Volume: calculated and measured

### YbAgGe (P-62m)
| source | value | notes |
|---|---|---|
| GGA-PBEsol | 19.9 Å³/atom | calculated |
| r²SCAN | 20.61 Å³/atom | calculated |
| PBE0 | 21.55 Å³/atom | calculated |
| HSE | 21.6 Å³/atom | calculated |
| GGA-PBE | 21.15 Å³/atom | calculated |
| experiment | 19.81 Å³/atom | diffraction |

### L21 TbCu2In
| source | value | notes |
|---|---|---|
| r²SCAN | 17.91 Å³/atom | calculated |
| r2SCAN+rVV10 | 17.64 Å³/atom | calculated |
| GGA-PBEsol | 17.49 Å³/atom | calculated |
| experiment | 18.10 Å³/atom | diffraction |

### orthorhombic K3SbS4
| source | value | notes |
|---|---|---|
| GGA-PBE | 30.77 Å³/atom | calculated |
| HSE | 30.23 Å³/atom | calculated |
| GGA-PBEsol | 28.51 Å³/atom | calculated |
| r²SCAN | 29.45 Å³/atom | calculated |
| DFT-LDA | 26.42 Å³/atom | calculated |
| experiment | 29.12 Å³/atom | diffraction |

### Cs3Mo2Cl9 (P63/mmc)
| source | value | notes |
|---|---|---|
| r2SCAN+U+rVV10 | 29.2 Å³/atom | calculated |
| experiment | 29.07 Å³/atom | diffraction |
| experiment | 29.37 Å³/atom | diffraction |

### LiNbWO6 (P-421m)
| source | value | notes |
|---|---|---|
| PET-OMAD-S (machine-learned potential) | 11.33 Å³/atom | calculated |
| GGA-PBEsol | 11.3 Å³/atom | calculated |
| HSE | 11.29 Å³/atom | calculated |
| r²SCAN | 11.3 Å³/atom | calculated |
| GGA-PBE | 11.65 Å³/atom | calculated |
| experiment | 11.29 Å³/atom | diffraction |

### NdPdSb2 (P4/nmm)
| source | value | notes |
|---|---|---|
| r²SCAN | 24.91 Å³/atom | calculated |
| r2SCAN+rVV10 | 24.59 Å³/atom | calculated |
| experiment | 23.91 Å³/atom | diffraction |

### 8H-BaMnO3 (P63/mmc)
| source | value | notes |
|---|---|---|
| r2SCAN+U | 13.15 Å³/atom | calculated |
| experiment | 13.03 Å³/atom | diffraction |

### Sn(IO3)4 (P-1)
| source | value | notes |
|---|---|---|
| r2SCAN+rVV10 | 15.35 Å³/atom | calculated |
| experiment | 15.65 Å³/atom | 296 K, diffraction |

### C5H16CdCl2O9P2 (P-1)
| source | value | notes |
|---|---|---|
| r2SCAN+rVV10 | 10.2 Å³/atom | calculated |
| experiment | 10.71 Å³/atom | 150 K, diffraction |

### RbNa2Ge17 (Fd-3m)
| source | value | notes |
|---|---|---|
| r²SCAN | 23.44 Å³/atom | calculated |
| experiment | 23.21 Å³/atom | diffraction |

### double perovskite La2NiRuO6
| source | value | notes |
|---|---|---|
| r²SCAN | 12.26 Å³/atom | calculated |
| PBE+U | 12.57 Å³/atom | calculated |
| GGA-PBEsol | 12.02 Å³/atom | calculated |
| HSE | 12.29 Å³/atom | calculated |
| r2SCANh | 12.21 Å³/atom | calculated |
| experiment | 12.28 Å³/atom | diffraction |

### Ba2NiOsO6 (P-3m1)
| source | value | notes |
|---|---|---|
| r2SCAN+U | 13.41 Å³/atom | calculated |
| PBE+U | 13.77 Å³/atom | calculated |
| r²SCAN | 13.32 Å³/atom | calculated |
| experiment | 13.36 Å³/atom | diffraction |

### lizardite (Mg3Si2O5(OH)4) (P31m)
| source | value | notes |
|---|---|---|
| the RPA on the volume (on r2SCAN's orbitals) | 10.06 Å³/atom | calculated |
| r²SCAN | 9.91 Å³/atom | calculated |
| DFT-LDA | 9.378 Å³/atom | calculated |
| HSE | 10.07 Å³/atom | calculated |
| r2SCAN+rVV10 | 9.76 Å³/atom | calculated |
| experiment | 9.95 Å³/atom | diffraction |
| experiment | 9.94 Å³/atom | diffraction |
| experiment | 9.89 Å³/atom | diffraction |
| experiment | 9.95 Å³/atom | 293 K, diffraction |

### Nd3TiSb5 (P63/mcm)
| source | value | notes |
|---|---|---|
| r²SCAN | 26.95 Å³/atom | calculated |
| r2SCAN+rVV10 | 26.53 Å³/atom | calculated |
| experiment | 26.08 Å³/atom | 295 K, diffraction |

### Nb4CoP (P4/mcc)
| source | value | notes |
|---|---|---|
| r²SCAN | 15.61 Å³/atom | calculated |
| MACE-MPA-0 (machine-learned potential) | 15.79 Å³/atom | calculated |
| GGA-PBEsol | 15.22 Å³/atom | calculated |
| PET-OMat-S (machine-learned potential) | 15.86 Å³/atom | calculated |
| GGA-PBE | 15.73 Å³/atom | calculated |
| experiment | 15.58 Å³/atom | diffraction |

### CHCl3 (Pnma)
| source | value | notes |
|---|---|---|
| r2SCAN+D4 | 20.13 Å³/atom | calculated |
| r2SCAN+rVV10 | 19.36 Å³/atom | calculated |
| experiment | 20.42 Å³/atom | 120 K, diffraction |